DFT results

Q: What does HLE17 give for Pt<sub>2</sub>Zr<sub>2</sub>GeSi in #160?
A: The theoretical electronic band gap is 1.01 eV.

Task: estimate the AM05 result for InFe in #191.
Answer: theoretical electronic band gap 0.00 eV

Task: estimate the hybrid DFT (HSE06) result for InCo<sub>2</sub>B<sub>2</sub> in #65.
Answer: theoretical electronic band gap 0.00 eV

Task: estimate the HSEsol result for Mo<sub>2</sub>S<sub>2</sub>SeTe in #8 (-1% isotropic strain within the (100) plane).
Answer: theoretical electronic band gap 1.14 eV

Q: What does r2SCAN+rVV10 give for 1T-NbSe<sub>2</sub> in #164?
A: The theoretical electronic band gap is 0.00 eV.
In experiments on NbSe2 (P63/mmc), the band gap is 0 eV (a metal, no gap).

Q: What does hybrid DFT (HSE06) give for Sr<sub>6</sub>Te<sub>3</sub>S<sub>2</sub>Se in #5?
A: The theoretical electronic band gap is 2.61 eV.

Task: estimate the hybrid DFT (HSE06) result for AlInTe<sub>2</sub> in #62.
Answer: theoretical electronic band gap 0.17 eV

Q: What does hybrid DFT (HSE06) give for Be3Zn3Se5Te in P3m1?
A: The theoretical electronic band gap is 1.85 eV.

Q: What does HSE06+D3 give for AgNCO in #63 (+1.6% isotropic strain within the (010) plane) (remark: doubtful: it relaxed to a cell whose proportions differ from the given one's by over 8%)?
A: The theoretical electronic band gap is 3.58 eV.
Experiment gives unstrained AgNCO (Cmcm) an optical gap of 4.0 eV (optical).

Task: estimate the r2SCAN+rVV10 result for GaInTe<sub>2</sub>S in #8.
Answer: theoretical electronic band gap 0.60 eV

Task: estimate the LC-ωPBE result for kesterite SnZnAg<sub>2</sub>S<sub>4</sub> (external pressure of 4 GPa).
Answer: theoretical electronic band gap 6.82 eV

Q: What does hybrid DFT (HSE06) give for SrBa<sub>3</sub>C<sub>8</sub> in #5 (sheared by +1.8% between the [100] and [010] axes)?
A: The theoretical electronic band gap is 3.44 eV.

Task: estimate the DFT (PBEsol) result for CsLiCdSe2 in I-4m2.
Answer: theoretical electronic band gap 1.65 eV

Q: What does HISS give for BiSbTe<sub>3</sub> in #12?
A: The theoretical electronic band gap is 0.88 eV.

Q: What does hybrid DFT (HSE06) give for Ir in R-3m?
A: The theoretical electronic band gap is 0.00 eV.
Experimentally, Ir (Fm-3m) has a band gap of 0 eV (a metal, no gap).

Task: estimate the sX-LDA result for KYTe2 in P-3m1.
Answer: theoretical electronic band gap 1.74 eV

Q: What does DFT (PBEsol) give for CdZn3S3Se in R3m?
A: The theoretical electronic band gap is 1.20 eV.

Q: What does DFT (PBEsol) give for YNa<sub>2</sub>AgCl<sub>6</sub> in #146?
A: The theoretical electronic band gap is 3.58 eV.

Q: What does DFT (PBEsol) give for HfTiZr<sub>2</sub>O<sub>8</sub> in #44?
A: The theoretical electronic band gap is 2.56 eV.

Q: What does hybrid DFT (HSE06) give for ZnBi2TiO6 in R3?
A: The theoretical electronic band gap is 4.08 eV.

Task: estimate the DFT (r2SCAN) result for CaP in #187.
Answer: theoretical electronic band gap 0.58 eV

Task: estimate the HSE03 result for MgSc2Cd in Fm-3m (on the lattice of MgSc2In).
Answer: theoretical electronic band gap 0.00 eV

Task: estimate the hybrid DFT (HSE06) result for CuFr<sub>2</sub>Br<sub>5</sub> in #123 (remark: doubtful: it relaxed to a cell whose proportions differ from the given one's by over 8%).
Answer: theoretical electronic band gap 0.51 eV

Q: What does rMS-RPBEl give for MoN<sub>2</sub>F<sub>4</sub> in #2 (+0.8% uniaxial deformation along [100])?
A: The theoretical electronic band gap is 0.42 eV.

Q: What does hybrid DFT (HSE06) give for CoMn in #51 (+1% isotropic strain within the (001) plane)?
A: The theoretical electronic band gap is 0.00 eV.

Task: estimate the CAM-B3LYP result for BeZn3Te4 in P-43m (+3% biaxial strain in the (001) plane, other dimensions held).
Answer: theoretical electronic band gap 4.67 eV

Task: estimate the HSE06+D3(BJ) result for PtO2 in P63mc (+2% biaxial strain in the (0001) plane).
Answer: theoretical electronic band gap 2.69 eV
In experiments on PtO2 (P-3m1), the band gap is 1.8 eV (nanostructure, quoted from Jin et al.).

Q: What does LDA (VWN) give for ZrNbV4 in F-43m?
A: The theoretical electronic band gap is 0.00 eV.

Task: estimate the hybrid DFT (HSE06) result for β-AgMgSb (+1.5% isotropic strain within the (100) plane).
Answer: theoretical electronic band gap 0.00 eV
When unstrained AgMgSb (I-4c2) is measured, the band gap is 0.16 eV (estimate from experiment).

Q: What does M06-SX give for M'-type TaGdO<sub>4</sub> (sheared by +4.5% between the [010] and [100] axes)?
A: The theoretical electronic band gap is 6.23 eV.

Task: estimate the DD-RSH-CAM+SOC result for Cs2HfCl4Br2 in C2/m.
Answer: theoretical electronic band gap 6.72 eV

Task: estimate the PBEsol+DMFT result for PtMn<sub>3</sub> in #221 (+1% isotropic strain within the (110) plane).
Answer: theoretical electronic band gap 0.00 eV
In the lab, unstrained PtMn3 (cubic L1_2, Pm-3m) shows a band gap of 0 eV (metallic, no gap).